{"compound": "Li2PbNb2O7", "space_group": "I4/mmm", "method": "MACE-MPA-0 (machine-learned potential)", "average volume per atom [Å^3/atom]": 12}
{"compound": "orthorhombic CoNiGe₂", "space_group": "#26", "method": "DFT (PBE)", "average volume per atom [Å^3/atom]": 13}
{"compound": "defect chalcopyrite CdAl₂Te₄", "method": "MACE-MPA-0 (machine-learned potential)", "average volume per atom [Å^3/atom]": 34}
{"compound": "V3B2", "space_group": "P4/mbm", "method": "PET-MAD-S 1.6 (machine-learned potential)", "average volume per atom [Å^3/atom]": 10, "observed": "volume = 10.02 Å³/atom (diffraction)"}
{"compound": "trigonal GaScO₃", "space_group": "#156", "method": "DFT (PBEsol)", "average volume per atom [Å^3/atom]": 11}
{"compound": "tetragonal ZnGa₄", "space_group": "#125", "method": "AM05", "average volume per atom [Å^3/atom]": 18}
{"compound": "ScInO3", "space_group": "R-3", "system": "-0.5% biaxial strain in the (0001) plane", "method": "DFT (PBEsol)", "average volume per atom [Å^3/atom]": 13}
{"compound": "trigonal Pb₃MgNb₂O₉", "space_group": "#164", "method": "BLYP", "average volume per atom [Å^3/atom]": 14}